Computed values

Calculations on KGeCO7P (P2_1) with r²SCAN + SOC yield an electronic band gap at the r2SCAN+SOC level of 5.04 eV.
With r²SCAN + SOC, we obtain for Zr2CaSrO6 (Cmmm) an electronic band gap at the r2SCAN+SOC level of 3.82 eV.
With r²SCAN + SOC, we obtain for BiTlF6 (P-31c) an electronic band gap at the r2SCAN+SOC level of 2.83 eV.
Calculations on GaSrSbO (P6_3mc) with r²SCAN + SOC yield an electronic band gap at the r2SCAN+SOC level of 1.19 eV.
Calculations on Sr2BiInO6 (P21/c) with r²SCAN + SOC yield an electronic band gap at the r2SCAN+SOC level of 1.53 eV.
Calculations on C6H8Cl4N4Pd (P2_1/c) with r²SCAN + SOC yield an electronic band gap at the r2SCAN+SOC level of 1.66 eV.
With r²SCAN + SOC, we obtain for NH11F8 (P2_1/c) an electronic band gap at the r2SCAN+SOC level of 8.42 eV.
Calculations on Sr2HTeF (I-4m2) with r²SCAN + SOC yield an electronic band gap at the r2SCAN+SOC level of 2.31 eV.
With r²SCAN + SOC, we obtain for Ag6TeO6 (R-3) an electronic band gap at the r2SCAN+SOC level of 0.42 eV.
With r²SCAN + SOC, we obtain for RhLaO3 (Imma) an electronic band gap at the r2SCAN+SOC level of 0.72 eV. Experiment gives RhLaO3 (perovskite, Pnma) a band gap of 1.6 eV (approximate value).
Calculations on C23H16 (P-1) with r²SCAN + SOC yield an electronic band gap at the r2SCAN+SOC level of 2.84 eV.
Calculations on LiAgHfSe3 (P21/m) with r²SCAN + SOC yield an electronic band gap at the r2SCAN+SOC level of 1.31 eV.
Calculations on AlFe4VSi2 (R-3m) with r²SCAN + SOC yield an electronic band gap at the r2SCAN+SOC level of 0.67 eV.
Calculations on GeSiON2 (Cm) with r²SCAN + SOC yield an electronic band gap at the r2SCAN+SOC level of 4.21 eV.
With r²SCAN + SOC, we obtain for Sr3BO3P (P6_3/mmc) an electronic band gap at the r2SCAN+SOC level of 2.57 eV.
Calculations on AlMgYSe4 (Imma) with r²SCAN + SOC yield an electronic band gap at the r2SCAN+SOC level of 0.93 eV.
With r²SCAN + SOC, we obtain for Ca10AlTi8TaSi10O50 (P-1) an electronic band gap at the r2SCAN+SOC level of 3.33 eV.
With r²SCAN + SOC, we obtain for SrBOF3 (P2_1/c) an electronic band gap at the r2SCAN+SOC level of 7.73 eV.
With r²SCAN + SOC, we obtain for C12H13CsO9 (P-1) an electronic band gap at the r2SCAN+SOC level of 4.53 eV.
With r²SCAN + SOC, we obtain for Rb4Br3F (P2/c) an electronic band gap at the r2SCAN+SOC level of 4.65 eV.
With r²SCAN + SOC, we obtain for Sn3PO4F3 (R3) an electronic band gap at the r2SCAN+SOC level of 4.24 eV. As measured, it has a band gap of 4.31 eV (powder, 295 K, diffuse reflectance).
Calculations on SnZnNa2O4 (P2/m) with r²SCAN + SOC yield an electronic band gap at the r2SCAN+SOC level of 2.27 eV.
With r²SCAN + SOC, we obtain for Al2CaSr5O8F2 (Fmm2) an electronic band gap at the r2SCAN+SOC level of 5.14 eV.
Calculations on Ra3Na4Sb4 (Immm) with r²SCAN + SOC yield an electronic band gap at the r2SCAN+SOC level of 0.07 eV.
Calculations on C24H28B2N16O2Sr (P-1) with r²SCAN + SOC yield an electronic band gap at the r2SCAN+SOC level of 4.66 eV.
Calculations on AsF5 (P6_3/mmc) with r²SCAN + SOC yield an electronic band gap at the r2SCAN+SOC level of 5.95 eV.
With r²SCAN + SOC, we obtain for Ru3Ti2Sb2 (R3m) an electronic band gap at the r2SCAN+SOC level of 0.53 eV.
With r²SCAN + SOC, we obtain for Be3ZnRbF9 (P-6c2) an electronic band gap at the r2SCAN+SOC level of 7.03 eV.
With r²SCAN + SOC, we obtain for Tl2(SeH)I (P21/m) an electronic band gap at the r2SCAN+SOC level of 1.63 eV.
Calculations on MoAg2O4 (Cm) with r²SCAN + SOC yield an electronic band gap at the r2SCAN+SOC level of 1.92 eV. In the lab, MoAg2O4 (Fd-3m) shows an optical gap of 3.38 eV (the highest of five samples, the lowest being 3.30 eV, at an unstated temperature, by diffuse reflectance, on a powder).
Calculations on Mg4(CN2)N2 (Pnma) with r²SCAN + SOC yield an electronic band gap at the r2SCAN+SOC level of 2.54 eV.
Calculations on Pb3Fr2O6 (C2/m) with r²SCAN + SOC yield an electronic band gap at the r2SCAN+SOC level of 1.22 eV.